First-principles data

We ran PBEsol on MnRhAs [P6̄2m] and found that its density of states N(E) averaged over approximately E_F ± 0.2 eV is 0.479 states/eV per atom, its spin polarization ratio near the Fermi energy is -68.04 % and its largest atomic spin magnetic moment is 3.257 Bohr magnetons. Measurements on it find an ordered moment of 3.55 μB (hexagonal Fe2P-type, for Mn, 6 K, neutron diffraction).